Computed values

We ran HSE06 hybrid DFT on CdMgPbSe4Zn [I-4] and found that its calculated E_g is 2.0 eV. We ran B3PW91 on Mg3Zn3Se5Te [P3m1] and found that its calculated E_g is 2.1 eV. We ran HSE06+BSE on tetragonal γ-lithium aluminate and found that its BSE refractive index at 589 nm is 1.726. As measured, it has a refractive index of 1.6014 (γ, single crystal, at 633 nm, along c). When Ga3La [Pmmn] is calculated with r2SCAN+SOC, the atomic volume is 22 Å³/atom. We ran r2SCAN+D4 on Cd2S4Si [I-42m] (ε_[100] = +3%, uniaxial) and found that its mean clamped-ion dielectric constant is 4.849 and its long-wavelength index of refraction (isotropic average) is 2.202. We ran PBEsol+D3(BJ) on AgBrCaI2 [C2] and found that its atomic volume is 31 Å³/atom. We ran DFT (PBEsol) on AlOPSe3 [P1] and found that its atomic volume is 23 Å³/atom. We ran r2SCAN meta-GGA on IGZO (InGaZnO4) [R3m] (biaxially strained by -3% in the (0001) plane, cell otherwise fixed) and found that its strain-induced change in total energy is 30.47 meV atom⁻¹ and its mean in-plane stress (negative in compression) is -14.60 GPa. We ran HISS on AsP3Sn2Zn2 [C2] and found that its calculated E_g is 1.9 eV. We ran HSE06 hybrid DFT on TiPt2Cu [I4/mmm] and found that its Debye temperature from elastic wave velocities is 355.6 K. When Cl4Cs2I2Te [I4/m] is calculated with SevenNet-0+D3(BJ) (machine-learned potential) (remark: doubtful: it relaxed to a cell whose proportions differ from the given one's by over 8%), the atomic volume is 37 Å³/atom. When InO6ScZn3 [R3m] (at 2 GPa) is calculated with MACE-MPA-0 (machine-learned potential), the atomic volume is 13 Å³/atom. We ran PET-OMAD-S (machine-learned potential) on AsGa2In2P3 [Cmm2] and found that its lattice thermal conductivity (κ_xx + κ_yy + κ_zz)/3 at 300 K is 24.94 W/mK and its direction-averaged lattice contribution to the thermal conductivity at 300 K with every element isotopically pure is 25.19 W/mK. When Au2Cu2S4Ti [I-42m] is calculated with DFT (PBEsol), the heat of formation is -0.5 eV per atom. When In3NP2 [Imm2] is calculated with PBEsol+D3(BJ), the atomic volume is 22 Å³/atom. We ran HSE06 hybrid DFT on half-Heusler TiPtGe [F-43m] (-0.75% uniaxial strain along [110]) and found that its calculated E_g is 1.6 eV. When CaKO4RbSn [P2/m] ((001) plane strained biaxially by +3%) is calculated with r2SCAN meta-GGA, the unit-cell parameter a is 6.049 Å, the unit-cell parameter b is 3.445 Å, the c is 6.450 Å, the crystal density is 4.501 g cm⁻³, the average distance from each atom to its closest neighbor is 2.324 Å and the shortest bond length from Rb to its first coordination sphere is 2.871 Å. When HfTiCu4In2 [P4/mmm] is calculated with DFT (PBEsol), the bulk modulus is 137 GPa. When magnesium oxide (MgO) is calculated with HSE06 hybrid DFT, the atomic volume is 9 Å³/atom. Experiment gives it a volume of 9.44 Å³/atom (diffraction). When nitrogen (N) [P6_3/mmc] (ε_[11-20] = +1.5%, uniaxial) is calculated with DD-PBE0, the calculated E_g is 14.5 eV. When N2 (Pa-3) is measured, the optical gap is 8.5 eV (film, 6 K, VUV absorption). We ran r2SCAN meta-GGA on BaRh6Si4 [P-6m2] and found that its atomic volume is 15 Å³/atom. We ran DFT (PBEsol) on InAlP2 [P-4m2] (+3% biaxial strain in the (100) plane) and found that its strain-induced change in total energy is 18.60 meV atom⁻¹ and its mean in-plane stress (negative in compression) is 4.257 GPa. When Nb7Cu [P4/mmm] (on the lattice of Nb7Au) is calculated with HSE06 hybrid DFT, the electronic DOS in a window of about ±0.2 eV centered on the Fermi energy is 0.726 states/eV per atom. We ran DFT (PBEsol) on Cd4Mg2SSe4Te [C2/m] (biaxially strained by -2.25% in the (001) plane, cell otherwise fixed) (remark: without LO-TO splitting) and found that its highest optical phonon frequency at Γ is 262 cm⁻¹.